Simulation summary

Mg3ZnO (space group Pm-3m) by GGA-PBEsol → average DOS within approximately ±0.2 eV of the Fermi level 0.227 states/eV per atom
LaGaO3 (space group P63/mmc) by DFT-LDA → average volume per atom 13.8 Å³/atom [observed: LaGaO3 (Pnma): volume 11.78 Å³/atom (diffraction)]
HgZnCdSe3 (space group Cc) by GGA-PBEsol → lowest zone-center optical phonon frequency (negative if imaginary) 26.97 cm-1
ReIr5 (space group Cmmm) by GGA-PBEsol → average DOS within approximately ±0.2 eV of the Fermi level 0.772 states/eV per atom, polycrystalline shear modulus in the Voigt-Reuss-Hill approximation 243.3 GPa, Young's modulus (Voigt–Reuss–Hill average) 603.6 GPa, Hill-averaged Poisson ratio 0.240, longitudinal sound velocity vl (polycrystalline) 5.623 km/s, transverse acoustic velocity vT in polycrystalline form 3.288 km/s
Ca2MgO3 (space group Immm) by CAM-B3LYP → calculated minimum direct band gap 9.105 eV
Cu2AgAl3S6 (space group C2) by r²SCAN → average high-frequency dielectric constant 5.772, directionally averaged long-wavelength refractive index 2.403
α-B (space group R-3m), at 5 GPa by HSE → calculated minimum direct band gap 2.417 eV [observed: B (amorphous): smallest direct gap 2.08 eV (298 K, onset of direct absorption, tentative assignment, 0.37 um film, optical absorption)]
KBeAs (space group P-6m2) by GGA-PBEsol (remark: without LO-TO splitting) → highest optical phonon frequency at Γ 547 cm-1
L21 NbRu2Al, +1% biaxial strain in the (001) plane by GGA-PBEsol → average volume per atom 14.5 Å³/atom [observed: unstrained NbRu2Al (Fm-3m): volume 14.43 Å³/atom (diffraction)]
In2BiSbS6 (space group Pmn21) by AM05 → effective mass of electrons 0.44 m_e
TiRuFeGe (space group F-43m), +3% uniaxial strain along [001], other dimensions held by TASK → calculated minimum direct band gap 0.224 eV
InCu (space group P63/mmc) by BEEF-vdW (remark: without LO-TO splitting) → highest optical phonon frequency at Γ 210 cm-1
Pd3B (space group P6322) by vdW-DF-cx → average DOS within approximately ±0.2 eV of the Fermi level 0.345 states/eV per atom
Pd6Ge2Si (space group P-62m) by GGA-PBEsol → electrical resistivity at 300 K 17.5 μΩ cm
RbCu2AgTeSe (space group Cm) by HSE → mean separation ⟨d⟩ between copper and its 6 closest neighbors 2.672 Å, mean separation ⟨d⟩ between silver and its 6 closest neighbors 2.787 Å
Mo7Rh (space group P4/mmm) by LAK → calculated electronic band gap 0.00 eV